DFT results

| Formula | Space group | Case | Functional | Remark | Result | lab value |
|---|---|---|---|---|---|---|
| 3R-molybdenum disulphide | - | - | optB86b-vdW | - | harmonic mean of the directional hole effective masses 0.683 m_0 | MoS2 (2H, P63/mmc): hole mass = 0.8 m_e (in the basal plane, 20 K, ARPES) |
| MgZnSe2 | R3m | - | DFT-PBEsol | doubtful: it includes the strain energy of another functional's geometry | E_f -0.91 eV atom⁻¹ | - |
| 3R-gallium(II) selenide | - | neutral gallium antisite on the selenium site (site 1 of 2), supercell size: 28 atoms, chemical potential limit: Ga-rich | PBE+D3 | doubtful: it includes the strain energy of another functional's geometry | defect formation energy 1.75 eV | - |
| IrCo2Ni | - | slab cut parallel to the (100) plane, thickness ≈ 10 Å, indexed as {100} in the underlying tetragonal cell | RPBE | - | electronic density of states near the Fermi level (within about 0.2 eV) 1.246 states/eV per atom; near-EF spin polarization -39.97 %; largest atomic spin magnetic moment 1.990 μ_B | - |
| Cs2PbSnBr5Cl | Amm2 | - | PET-OMAD-S (machine-learned potential) | - | E_f -1.39 eV atom⁻¹ | - |
| WMoGeSi3 | Amm2 | - | DFT-r2SCAN | - | E_f -0.27 eV atom⁻¹ | - |
| Ti3CN2 | Immm | - | DFT-PBEsol | - | volume per atom 9.5 Å³ per atom | - |
| Bi4AsTe3SeBr | Cm | - | PET-OMat-S+D3(BJ) (machine-learned potential) | - | bulk modulus 34 GPa | - |
| Al2PSb | R3m | neutral aluminum antisite on the antimony site, simulation box of 28 atoms | DFT-PBEsol | - | mean outward relaxation of the nearest neighbours around the defect -0.108 Å; maximum displacement of a host atom from its unrelaxed position 0.234 Å | - |
| CsCl-type RuZr(110) surface | - | 13.7 Å thin film | DFT-PBEsol | - | nearest-neighbor distance averaged over all atoms 2.741 Å; slab thickness between the outermost nuclei 11.50 Å; min. internuclear distance 2.634 Å | - |
| GaAl2As3(001) surface | Immm | 5.6 Å thin film | DFT-PBEsol | - | nearest-neighbor distance averaged over all atoms 2.595 Å; slab thickness between the outermost nuclei 3.847 Å; min. internuclear distance 2.553 Å | - |
| In3GaTe2Se2 | P3m1 | - | PBE+D3(BJ) | - | a-axis length 4.123 Å; unit cell dimension c 16.66 Å | - |
| BaPtSi3 | I4mm | iridium at the platinum position, 1-in-5 replacement | DFT-PBEsol | - | energy of substitution 0.40 eV | - |
| CsRbTiF6 | P3m1 | - | PET-MAD-S 1.6+D3(BJ) (machine-learned potential) | - | E_f -3.59 eV atom⁻¹ | - |
| digallium tritelluride(010) surface | Cc | 14.2 Å thin film | DFT (LDA) | - | nearest-neighbor distance averaged over all atoms 2.564 Å; slab thickness between the outermost nuclei 12.26 Å; min. internuclear distance 2.464 Å | - |
| TiSnS2Se2 | - | two-dimensional crystal | DFT-r2SCAN | doubtful | work function Φ 5.99 eV | - |
| Sc3In2N5 | Immm | (010) surface, 6.8 Å film | DFT-PBEsol | - | theoretical bandgap energy 1.21 eV | - |
| InGaAl2Sb4(010) surface | Cm | 11.0 Å thin film | DFT-r2SCAN | - | CBM depth below vacuum 4.08 eV | - |
| δ′-LiAl3 | - | - | DFT-r2SCAN | - | volume per atom 16.0 Å³ per atom | - |
| α-Al2O3 | R-3c | (0001) surface, 6.5 Å film | DFT-r2SCAN | - | IP 7.45 eV | - |
| Hf2Ta3NbN6 | P-6m2 | neutral tantalum antisite on the hafnium site, 48-atom supercell, referenced to the pure elements | DFT-r2SCAN | doubtful: it includes the strain energy of another functional's geometry | defect formation energy 1.10 eV | - |
| SnGe | P63mc | neutral O interstitial, 36-atom cell | DFT-PBEsol | - | electronic density of states near the Fermi level (within about 0.4 eV) 0.077 states/eV per atom | - |
| Pb2ZrTiO6 | Fm-3m | - | DFT-PBEsol | - | volume per atom 13.1 Å³ per atom | - |
| SnGeSi8C10 | P1 | - | GFN1-xTB (tight binding) | - | bulk modulus 195 GPa | - |